DFT results

Q: What does DFT-HSE06 give for YCoAl2 (space group Cmcm)?
A: The theoretical bandgap is 0.00 eV.

Task: estimate the HISS result for a (0001) film of Mn3Fe (about 12 Å thick ({0001} on the underlying hexagonal axes), with Ni for the outermost Fe).
Answer: theoretical bandgap 0.00 eV

Q: What does GW (G₀W₀@PBE) give for the (0001) surface plane of trigonal Na3InCl6 (film thickness 18.5 Å)?
A: The theoretical bandgap is 6.86 eV.

Q: What does PBEsol+DMFT give for Pd2Ni (space group I4/mmm)?
A: The theoretical bandgap is 0.00 eV.

Q: What does vdW-DF2 give for the (110) surface plane of Ta3W2Ru (space group P4/mmm) (film thickness 9.0 Å)?
A: The theoretical bandgap is 0.00 eV.

Q: What does r2SCAN+SOC give for La2CuSn6 (space group Amm2)?
A: The theoretical bandgap is 0.00 eV.

Task: estimate the SCAN result for Ni8BC3 (space group P422).
Answer: theoretical bandgap 0.00 eV

Q: What does DFT-HSE06 give for Cd3Zn2Te4Se (space group Cm)?
A: The theoretical bandgap is 1.54 eV.

Q: What does DFT (LDA) give for WMo2Cr (space group P4mm)?
A: The theoretical bandgap is 0.00 eV.

Q: What does HISS give for HfB (space group Cmcm)?
A: The theoretical bandgap is 0.00 eV.
Experiment gives HfB (phase not stated) a band gap of 0 eV (a metal, no gap).

Q: What does DFT-PBEsol give for the (010) surface of MgCu2O3 (space group Pmmn) (18.7 Å film)?
A: The theoretical bandgap is 0.00 eV.
In the lab, bulk MgCu2O3 (Pmmn) shows a band gap of 1.0 eV.

Task: estimate the DFT-HSE06 result for the (11-20) surface plane of ordered Ba0.5Ca0.5As (space group P-6m2) (film thickness 9.4 Å).
Answer: theoretical bandgap 0.32 eV

Task: estimate the DFT-HSE06 result for the (100) surface plane of MnNiCu2 (space group I-4m2) (film thickness 7.2 Å).
Answer: theoretical bandgap 0.00 eV

Q: What does HSE06+D3 give for Hf3S5Se (space group Cm)?
A: The theoretical bandgap is 1.68 eV.
Experimentally, Hf3S5Se (alloy, P-3m1) has a band gap of 1.73 eV (300 K, optical absorption edge).

Q: What does DFT-PBEsol give for the (001) surface plane of CoAsTe (space group P213) (film thickness 11.8 Å) (remark: doubtful: the gap is so narrow that the bands may be crossed or inverted)?
A: The theoretical bandgap is 0.12 eV.

Task: estimate the HSE12s result for LiCa2NTe (space group C2/m).
Answer: theoretical bandgap 1.35 eV

Q: What does DFT-r2SCAN give for PbCd3SSe3 (space group Pmm2)?
A: The theoretical bandgap is 1.17 eV.

Q: What does DFT-r2SCAN give for the (100) surface of YPt2Cu (space group I4/mmm) (4.1 Å film)?
A: The theoretical bandgap is 0.00 eV.

Task: estimate the HSEsol result for LaPdZn (space group Pnma).
Answer: theoretical bandgap 0.00 eV

Task: estimate the DFT-r2SCAN result for HfTi3P5 (space group Cm).
Answer: theoretical bandgap 0.00 eV

Q: What does DFT-HSE06 give for the (11-20) surface plane of Hf4AuC2P (space group P-6m2) (film thickness 6.6 Å)?
A: The theoretical bandgap is 0.00 eV.

Task: estimate the HSE03 result for scandium trichloride (ScCl3) (space group R-3).
Answer: theoretical bandgap 4.90 eV

Task: estimate the DFT-HSE06 result for MgZn2SSe2 (space group P3m1).
Answer: theoretical bandgap 2.58 eV

Task: estimate the DFT-r2SCAN result for PrRh2Si2 (space group I4/mmm).
Answer: theoretical bandgap 0.00 eV
Measurements on PrRh2Si2 (I4/mmm) find a band gap of 0 eV (a metal, no gap).

Q: What does DFT-HSE06 give for the (11-20) surface of BaIr (space group P63/mmc) (10.5 Å film)?
A: The theoretical bandgap is 0.00 eV.

Task: estimate the SCC-DFTB (tight binding) result for the (11-20) surface plane of 4H-metallic silver (film thickness 8.6 Å).
Answer: theoretical bandgap 0.00 eV
Measurements on bulk Ag (phase not stated) find a band gap of 0 eV (a metal, no gap).

Task: estimate the r2SCAN+SOC result for the (100) surface plane of Sc2Cu2Sn (space group P4/mbm) (film thickness 3.5 Å).
Answer: theoretical bandgap 0.00 eV

Task: estimate the DFT-r2SCAN result for a slab cut parallel to the (100) plane of BiAlO3 (approximately 8 Å thick, indexed in the ordered unit cell, with La on the outermost Bi sites).
Answer: theoretical bandgap 3.25 eV

Q: What does r2SCAN+rVV10 give for Re2SeTe3 (space group P-1)?
A: The theoretical bandgap is 0.55 eV.

Q: What does DD-r2SCANH give for CsRbAu2S4 (space group P4/m)?
A: The theoretical bandgap is 2.41 eV.

Task: estimate the HSEsol result for the (110) surface plane of TiV5 (space group C2/m) (film thickness 3.6 Å).
Answer: theoretical bandgap 0.00 eV

Task: estimate the DFT-HSE06 result for a slab cut parallel to the (101) plane of PtTe (thickness ≈ 14 Å) (remark: doubtful).
Answer: theoretical bandgap 0.47 eV